Experiment gives unstrained BaO2 (I4/mmm) a volume of 16.33 Å³/atom (diffraction). According to PBE, tetragonal BaO<sub>2</sub> (+1.2% (001) biaxial strain) has a volume of 18 Å³/atom.

Experiment gives MgY (Pm-3m) a = 3.797 Å (diffraction). At the PBEsol level, B2 MgY (space group Pm-3m) shows a lattice parameter a of 3.759 Å, a crystallographic density D<sub>x</sub> of 3.539 g/cm^3 and an average nearest-neighbor distance ⟨d<sub>NN</sub>⟩ of 3.255 Å.

At the r2SCAN level, tetragonal ordered Sn<sub>0.5</sub>Si<sub>0.5</sub>O<sub>2</sub> (space group I-4, tetragonal) shows an average electron effective mass of 0.59 m0.

Experiment gives unstrained AlP (zincblende, F-43m) a band gap of 2.43 eV (300 K, indirect). At the HSE06@PBE level, zinc-blende AlP (ε<sub>biax</sub> = +3% in the (001) plane, all other strains zero) shows a theoretical E<sub>g</sub> of 2.2 eV.

According to PET-OMat-S (machine-learned potential), cubic Laves phase LaAl2 (space group Fd-3m) has a volume of 23 Å³/atom.

According to PBEsol, KYSe2 (space group R-3m) (on the lattice of KYS2) has an average nearest-neighbor distance ⟨d<sub>NN</sub>⟩ of 2.865 Å and an average nearest-neighbor distance at the 3-coordinate Se site of 2.791 Å.

According to MACE-MPA-0 (machine-learned potential), tetragonal Pd<sub>2</sub>BC<sub>2</sub> (space group I4/mmm, tetragonal) has a lowest zone-centre optic mode frequency (negative when imaginary) of -211.4 1/cm.

At the LDA level, rock-salt RbF (space group Fm-3m) (remark: doubtful) shows a harmonic mean of the directional hole effective masses of 2.215 m0.

Experimentally, Tl (P63/mmc) at ambient pressure has a volume of 28.04 Å³/atom (5 K, diffraction). According to PBEsol, Tl (space group P63/mmc) (at 1 GPa) has a volume of 28 Å³/atom.

At the PET-OMAD-S (machine-learned potential) level, cubic BiNiSe (space group P2<sub>1</sub>3, cubic) (remark: without LO-TO splitting) shows a top zone-centre optical mode of 202 1/cm.

At the HSE06@PBE level, trigonal AlGaInP<sub>3</sub> (space group P3m1, trigonal) (uniaxially strained by +0.8% along [0001]) shows a theoretical E<sub>g</sub> of 1.9 eV.

According to PET-OMat-S+D3(BJ) (machine-learned potential), cubic CeO<sub>2</sub> (+0.75% (001) biaxial strain) has a strain energy E<sub>s</sub> of 1.746 meV/atom and a direction-averaged in-plane stress σ<sub>ip</sub> (positive for tension) of 2.798 GPa.